Computed values

BiInO$_{3}$ (bismuth indium oxide) (Pnma) by r2SCANh => magnetic moment 0.00 μ_B/atom
TlGeTe2 (I4/mcm), (211) surface by r2SCAN+rVV10 => ionization potential 4.34 eV
CoIr2Se4 (Fd-3m) by r²SCAN => crystallographic density D$_{x}$ 9.01 g/cc, decomposition energy (negative if stable) 12 meV per atom, cohesive energy 4.50 eV atom⁻¹
CaIr$_{2}$P$_{2}$ (calcium iridium phosphide) (I4/mmm), (105) face by r²SCAN => E$_{surf}$ 0.67 J/m²
CdAl$_{3}$Sb$_{4}$ (cadmium aluminum antimonide) (I$\bar{4}$2m) by r²SCAN => magnetic moment 0.00 μ_B/atom
Hf$_{6}$O (hafnium oxide) (P$\bar{3}$1c) by r²SCAN => bulk resistivity at room temperature 66.4 uOhm cm
Cs$_{8}$Cd$_{9}$Te$_{15}$ (cesium cadmium telluride) (Cm), gap: HSE06, wavelength: 589, thickness: 500 by r2SCAN+rVV10 with independent particles and HSE06's gap, at long wavelengths => zero-frequency IPA refractive index n(0) 2.45, long-wavelength birefringence in the independent-particle approximation 0.203
AgBeHgInTe$_{4}$ (I$\bar{4}$) by r²SCAN => cell volume per atom 31.0 Å^3/atom
CsS$_{2}$Sb (C2/c) by r2SCAN+rVV10 => ΔE$_{f}$ -0.87 eV atom⁻¹
Te8Se (C2), temperature: 300, bands: hse06, carriers: holes, doping: 19 by r2SCAN's bands fitted to HSE06's (with spin-orbit coupling) => E$_{g}$ used (HSE06+SOC) 0.75 eV
Cu$_{3}$Ge (copper germanide) (I4/mmm) by r²SCAN => √⟨v_F²⟩ 9.17 10⁵ m/s, Drude plasma frequency for E ∥ a 7.44 eV, intraband plasma frequency for b-axis polarisation 7.44 eV, plasma frequency along the c axis 6.27 eV
ordered Hf$_{0.5}$Zr$_{0.5}$C (R$\bar{3}$m) by r²SCAN => r2SCAN resistivity of a square wire of width 8 nm at 300 K 53.5 uOhm cm
BeGeP$_{2}$ (103) (Pmma) by r²SCAN => work function φ 5.07 eV
CaGa$_{2}$O$_{4}$ (calcium gallium oxide) (P2$_{1}$/m), carriers: electrons by full matrix elements in PBEsol, on HSE06's bands => full-matrix-element electron mobility 170 cm²/(V s)
Ba$_{2}$LaZnTe$_{2}$ (barium lanthanum zinc telluride) (P$\bar{3}$m1) by r²SCAN => cell volume per atom 39.5 Å^3/atom
SrCaF (strontium calcium fluoride) (P4/nmm) by r²SCAN => mean absorption cross section per unit volume of a small sphere in water at wavelengths from 700 to 1350 nm 11.8 μm² per μm³, mean absorption cross section per unit volume of a small sphere in water at wavelengths from 400 to 700 nm 62.9 μm² per μm³
Cu$_{2}$ZnIn$_{2}$S$_{5}$ (copper zinc indium sulfide) (Cm) by perturbation theory (r2SCAN) => electronic contribution to the dielectric constant as entered in AMSET 8.1
Ra$_{2}$HfO$_{4}$ (radium hafnium oxide) (I4/mmm) by G0W0 with spin-orbit coupling => calculated band gap 5.19 eV
Hf-Ti-Nb compound HfTi$_{2}$Nb$_{3}$ (Cmmm), (131) face by GGA-PBEsol => work function φ 4.48 eV
LiNbIr8 (Cm) by r²SCAN => shear modulus 154 GPa, E 395 GPa
RbTe$_{2}$ (rubidium telluride) (I4/mmm) by r2SCAN+rVV10 => crystallographic density D$_{x}$ 4.74 g/cc, decomposition energy (negative if stable) 63 meV per atom, cohesive energy 2.60 eV atom⁻¹, density of states at the Fermi energy 0.28 per eV per atom
HfTa2Nb4 (I4/mmm) by r²SCAN => logarithmic average phonon frequency ω$_{log}$ in r2SCAN 10.9 meV, defect-free London length λ$_{L}$ with the r2SCAN functional 50 nm, coherence length ξ of the defect-free superconductor calculated with the r2SCAN functional 10 nm, superconducting gap variation over the Fermi surface (r2SCAN) 23 %, twice the first moment of the Eliashberg function α²F(ω) in r2SCAN 304 meV², depairing current density J$_{d}$ of the defect-free crystal 380 MA/cm²
Fe$_{8}$Mn$_{6}$Si$_{6}$TiV$_{3}$ (Pmmm) by r²SCAN => cell volume per atom 10.9 Å^3/atom
C$_{3}$Mg$_{4}$N$_{13}$Zr$_{12}$ (R$\bar{3}$m) by r²SCAN => magnetic moment 0.00 μ_B/atom
Zn3SeS2 (Cc) by ensemble Monte Carlo (on r2SCAN's valleys corrected by HSE06) => (v$_{peak}$ − v$_{d}$(2E_peak))/v$_{peak}$ for electrons 37 %, electron v$_{d}$,max 1.86 10⁷ cm/s, electric field to reach 90% of the maximum electron drift velocity 42 kV/cm, Monte Carlo electron mobility along the field 600 cm²/(V s), field E$_{p}$ at the maximum of the electron velocity-field characteristic 54 kV/cm, average electron energy at 100 kV/cm 0.948 eV
Cs2GeO3 (C2/m), (110) surface by r²SCAN => E$_{surf}$ 0.26 J/m²
VMoO5 (P4/n) by r2SCAN+rVV10 => cell volume per atom 12.7 Å^3/atom; vs experimental value: volume = 13.30 Å³/atom (diffraction)
BeP$_{2}$ (beryllium phosphide) (I4$_{1}$/amd) by HSE => cell volume per atom 15.5 Å^3/atom
Ga2GeO5 (Imm2) by r²SCAN => high-frequency dielectric constant ε$_{∞}$ (r2SCAN) 3.67
O$_{6}$TeTi$_{2}$ (C2) by r2SCAN+rVV10 => magnetic moment 0.00 μ_B/atom
Cu$_{2}$Ti$_{3}$Nb$_{2}$O$_{12}$ (copper titanium niobium oxide) (P$\bar{1}$) by HSE => cell volume per atom 12.3 Å^3/atom
CaMgSi$_{4}$ (calcium magnesium silicide) (Immm) by r2SCAN, from the optical spectrum => plasma frequency of the conduction electrons 5.66 eV